{"formula": "Ag2TaNbO6", "sg": "P4/m", "xc": "GGA-PBE", "compression modulus [GPa]": 166}
{"formula": "Ga4P3Sb", "sg": "Amm2", "xc": "LDA", "compression modulus [GPa]": 76}
{"formula": "CeCo3Ag2", "sg": "P6/mmm", "xc": "PET-OMat-S (machine-learned potential)", "compression modulus [GPa]": 109}
{"formula": "MgCdS2", "sg": "P3m1", "xc": "GGA-PBEsol", "compression modulus [GPa]": 59}
{"formula": "LiAg2Al", "sg": "P4/mmm", "xc": "MACE-MPA-0 (machine-learned potential)", "compression modulus [GPa]": 63}
{"formula": "CSi9", "sg": "I-4", "xc": "GFN1-xTB (tight binding)", "compression modulus [GPa]": 104}
{"formula": "GaAl4", "sg": "I4/mmm", "xc": "MACE-MPA-0 (machine-learned potential)", "compression modulus [GPa]": 77}
{"formula": "W3Ta3PtAg", "sg": "Pmmm", "xc": "PET-MAD-S 1.6 (machine-learned potential)", "compression modulus [GPa]": 230}
{"formula": "Y5AlP6", "sg": "P-6m2", "xc": "PET-MAD-S 1.6+D3(BJ) (machine-learned potential)", "compression modulus [GPa]": 69}
{"formula": "CdSnAs2", "sg": "R-3m", "xc": "SevenNet-l3i5 (machine-learned potential)", "compression modulus [GPa]": 62}
{"formula": "InAs", "sg": "P63mc", "case": "lattice parameters set to InSb values", "xc": "PET-OMat-S+D3(BJ) (machine-learned potential)", "compression modulus [GPa]": 17, "measured": "unstrained InAs (phase not stated): bulk modulus 57.9 GPa (293 K, from single-crystal elastic constants)"}
{"formula": "FeMn2Sn", "sg": "Fm-3m", "xc": "PET-OMat-S (machine-learned potential)", "compression modulus [GPa]": 140}
{"formula": "Ta2VC3", "sg": "P-3m1", "xc": "PET-OMat-S (machine-learned potential)", "compression modulus [GPa]": 298}
{"formula": "simple cubic Bi", "sg": "Pm-3m", "xc": "GGA-PBE", "compression modulus [GPa]": 47, "measured": "Bi (R-3m): bulk modulus 31.5 GPa (300 K)"}
{"formula": "Fe2CoPd2", "sg": "I4mm", "xc": "EAM (force field)", "compression modulus [GPa]": 180}
{"formula": "Ge11Sn", "sg": "P3m1", "xc": "MACE-MPA-0 (machine-learned potential)", "compression modulus [GPa]": 69}
{"formula": "Zn2PbO4", "sg": "Fd-3m", "xc": "SevenNet-0+D3(BJ) (machine-learned potential)", "compression modulus [GPa]": 138}
{"formula": "Ga3BAs4", "sg": "P-43m", "xc": "RPBE", "compression modulus [GPa]": 67}
{"formula": "Pd3Ni3GeSi2", "sg": "P-6", "xc": "SevenNet-l3i5 (machine-learned potential)", "compression modulus [GPa]": 178}
{"formula": "TaMoRe2", "sg": "P2/m", "xc": "PET-MAD-S 1.6 (machine-learned potential)", "compression modulus [GPa]": 207}
{"formula": "TiPdSi2", "sg": "Pmn21", "xc": "PET-MAD-S 1.6 (machine-learned potential)", "compression modulus [GPa]": 139}
{"formula": "MnFeCo2", "sg": "P2/m", "xc": "MEAM (force field)", "compression modulus [GPa]": 192}
{"formula": "ilmenite-type MgSnO3", "xc": "r2SCAN+D3(BJ)", "compression modulus [GPa]": 164}
{"formula": "GeHf5N8", "sg": "I-4", "xc": "PET-OMat-S (machine-learned potential)", "compression modulus [GPa]": 107}
{"formula": "AuGaAl2Sb4", "sg": "Cm", "xc": "PET-MAD-S 1.6 (machine-learned potential)", "compression modulus [GPa]": 54}
{"formula": "GaBi", "sg": "P4/mmm", "xc": "GGA-PBE", "compression modulus [GPa]": 42}
{"formula": "Ga2AlP3", "sg": "I-4m2", "xc": "LDA", "compression modulus [GPa]": 90}
{"formula": "Li3SI", "sg": "R3", "xc": "GGA-PBE", "compression modulus [GPa]": 26}
{"formula": "wurtzite BP", "sg": "P63mc", "xc": "rev-vdW-DF2", "compression modulus [GPa]": 164, "measured": "BP (diamond-like, F-43m): bulk modulus 174 GPa"}
{"formula": "rocksalt SnSe", "xc": "WC", "compression modulus [GPa]": 55, "measured": "SnSe (alpha-SnSe, GeS type, orthorhombic Pnma): bulk modulus 31.1 GPa (synchrotron powder XRD in DAC)"}
{"formula": "BaSrZr2O6", "sg": "Fm-3m", "xc": "rigid-ion Morse (force field)", "compression modulus [GPa]": 181}
{"formula": "Cd3Hg2S4Se", "sg": "R3m", "xc": "PET-OMat-S (machine-learned potential)", "compression modulus [GPa]": 49}